- rhombohedral Zr2Rh4AlSb (zirconium rhodium aluminum antimonide) in R-3m, No. 166: r2SCAN DOS near EF (about ±0.2 eV) 0.379 states/eV per atom
- K2GeF6 in P-3m1, -0.75% uniaxial strain along [0001]: PBEsol (remark: doubtful) hole effective mass (harmonic mean over directions) 6.291 m₀
- cubic ordered Na1.5Li0.5O in Pn-3m, No. 224: PBEsol+D3(BJ) (remark: doubtful) hole effective mass (harmonic mean over directions) 1.442 m₀
- LuNiGe3 in Cmmm: PBE highest spin moment of any atom 0.000 μ_B
- Bi3SbTe6, 2D sheet, +0.8% biaxial strain in its plane: PBEsol calculated energy band gap 0.75 eV
- trigonal LiMgGa2Ge2 (lithium magnesium gallium germanide) in P3m1, No. 156: MACE-MPA-0 (machine-learned potential) formation energy from the elements -0.15 eV/atom
- tetragonal Bi2Sr2CdCu2O8 in I4/mmm, No. 139: PBE+D3(BJ) (remark: doubtful) DOS near EF (about ±0.4 eV) 0.168 states/eV per atom
- rhombohedral Mn2Te3 (manganese telluride) in R-3c, No. 167, +1.6% biaxial strain in the (0001) plane, other dimensions held: r2SCAN DOS near EF (about ±0.2 eV) 0.583 states/eV per atom, highest spin moment of any atom 3.611 μ_B
- trigonal titania (TiO2) in P3121, No. 152: SevenNet-l3i5+D3(BJ) (machine-learned potential) atomic volume 17.0 Å^3/atom [lab value: TiO2 (P42/mnm): volume 10.38 Å³/atom (diffraction)]
- tetragonal perovskite potassium niobium oxide: PBEsol (remark: without LO-TO splitting) highest optical phonon frequency at Γ 584 cm⁻¹ [lab value: KNbO3 (orthorhombic perovskite, Amm2): highest zone-centre phonon 601 cm⁻¹ (ceramic, Raman)]
- hexagonal Re-Pt compound RePt9 in P-6m2, No. 187: PBEsol DOS near EF (about ±0.2 eV) 1.488 states/eV per atom
- tetragonal BaSrZr2O6 (barium strontium zirconium oxide) in P4/mmm, No. 123, +1.5% biaxial strain in the (001) plane, other dimensions held: HSE06@PBE calculated direct gap Eg,dir 5.349 eV
- trigonal ordered Cd0.5Zn0.5Se in P3m1, No. 156: PET-OMAD-S+D3(BJ) (machine-learned potential) total energy with respect to the Pmc21 structure 17.36 meV atom⁻¹
- SiSn in P63mc: PBE0 calculated energy band gap 1.49 eV
- rhombohedral GaBAsSb in R3m, No. 160: MACE-MPA-0 (machine-learned potential) atomic volume 20.3 Å^3/atom
- monoclinic Sc2YInO6 (scandium yttrium indium oxide) in Cm, No. 8: SevenNet-0 (machine-learned potential) atomic volume 13.5 Å^3/atom